RbSbOF4 in #2 / r2SCAN meta-GGA / formation energy -2.59 eV atom⁻¹
Ti3Pd3AlSi2 in #189 / r2SCAN meta-GGA / ρ_calc 6.70 g/cm^3 / ΔE vs. competing phases 43 meV atom⁻¹ / energy of cohesion 5.16 eV atom⁻¹ / total density of states (TDOS) at E_F 0.56 per eV per atom
Hf2TeO6 in Aea2 / r2SCAN meta-GGA / formation energy -2.81 eV atom⁻¹
Cs2FeF7 in #139 / HSE06 hybrid DFT / magnetic moment per atom 0.00 Bohr magnetons per atom
CsMnF4 in #55 / HSE06 hybrid DFT / calculated energy band gap 3.58 eV
Cs3Sr2MgBi3 in Cmme / r2SCAN+rVV10 / magnetic moment per atom 0.00 Bohr magnetons per atom
Y6Ni9Zn14 in #225 / r2SCAN meta-GGA / ρ_calc 7.32 g/cm^3 / energy of cohesion 3.38 eV atom⁻¹ / total density of states (TDOS) at E_F 0.573 per eV per atom
NaTl4O2I in #140 / r2SCAN+rVV10 / magnetic moment per atom 0.00 Bohr magnetons per atom
CsLaHfO4 in P4/nmm / r2SCAN meta-GGA / formation energy -3.31 eV atom⁻¹
Na2Ca3V2F12 in #8 / r2SCAN+U / ρ_calc 3.16 g/cm^3 / ΔE vs. competing phases 46 meV atom⁻¹
K3CoO4 in I-42m / r2SCAN meta-GGA / cell volume per atom 18.0 Å3/atom
AsSeI in #12 / diffusion Monte Carlo on cohesion (with LDA's fixed nodes, against r2SCAN) / DMC correction to the cohesive energy -0.05 eV atom⁻¹
Sc3As2 in #127 / GGA-PBE / cell volume per atom 19.9 Å3/atom; vs experiment: Sc3As2 (Pnma): volume = 20.49 Å³/atom (diffraction)
NiCrOF5 in #7 / r2SCAN+U+rVV10 / maximum local magnetic moment 1.73 Bohr magnetons / volume magnetization μ_0M 0.00 T / energy of the lowest non-ferromagnetic order relative to the ferromagnetic state -9 meV per magnetic atom
NaAg5I6 in #156 / HSE06+D3 / calculated energy band gap 2.73 eV
K4PbO4 in #121 / r2SCAN meta-GGA / ρ_calc 3.92 g/cm^3 / ΔE vs. competing phases 110 meV atom⁻¹ / energy of cohesion 3.25 eV atom⁻¹
GdPtAs in #186 / r2SCAN meta-GGA / calculated energy band gap 0.00 eV
copper vanadium selenide (Cu3VSe4) in #215 / r2SCAN+rVV10 / reaction energy for release of solid selenium 0.72 eV per Se atom / weight loss as selenium in the first decomposition step 37.8 %
ErMo2Si2C in #123 / r2SCAN meta-GGA / cell volume per atom 15.4 Å3/atom
MnV2F6 in #149 / the learned potential PET-OMATPES, at its own relaxed structure and not DFT's / MLIP-relaxed volume 14.65 Å3/atom / MLFF-predicted E_form after MLFF relaxation -2.818 eV atom⁻¹ / energy relative to competing phases from a machine-learning potential at its own optimized geometries 191 meV atom⁻¹
Cu3Co3O8 in P-4m2 / r2SCAN meta-GGA / magnetic moment per atom 0.00 Bohr magnetons per atom
cadmium hydroxide (Cd(OH)2) in #157 / r2SCAN+D4 / cell volume per atom 10.0 Å3/atom; vs experiment: Cd(OH)2 (Cm): volume = 9.85 Å³/atom (diffraction)
ThTa4C5 in #166, spin-restricted / r2SCAN meta-GGA / calculated energy band gap 0.00 eV
VP2O7 in #4 / r2SCAN meta-GGA / ρ_calc 2.97 g/cm^3 / ΔE vs. competing phases -6 meV atom⁻¹ / energy of cohesion 5.56 eV atom⁻¹
sodium pyrosilicate (Na6Si2O7) in #1 / r2SCAN meta-GGA / ρ_calc 2.65 g/cm^3 / ΔE vs. competing phases 63 meV atom⁻¹ / energy of cohesion 4.70 eV atom⁻¹
RbBiF4 in #164 / HSE06 hybrid DFT / cell volume per atom 18.6 Å3/atom
Mn9Cu2Al5 in #139 / r2SCAN meta-GGA / magnetic moment per atom 0.20 Bohr magnetons per atom
Li2MnO3 in #36 / r2SCAN+U / calculated energy band gap 2.67 eV; vs experiment: Li2MnO3 (C2/m): band gap = 2.17 eV (powder, diffuse reflectance)
ordered Cs0.2K0.8Cl in #12 / r2SCAN+rVV10 / cell volume per atom 35.3 Å3/atom
AgTe3 in C2 / r2SCAN meta-GGA / ρ_calc 5.97 g/cm^3 / ΔE vs. competing phases 79 meV atom⁻¹ / energy of cohesion 2.38 eV atom⁻¹ / total density of states (TDOS) at E_F 0.11 per eV per atom
Cu2Mn3F10 in #2 / r2SCAN+U / maximum local magnetic moment 4.19 Bohr magnetons / volume magnetization μ_0M 0.81 T / energy of the lowest non-ferromagnetic order relative to the ferromagnetic state -50 meV per magnetic atom
Sr2CoTcO5 in Pnma / r2SCAN+U / calculated smallest direct band-gap energy E_g,dir 1.52 eV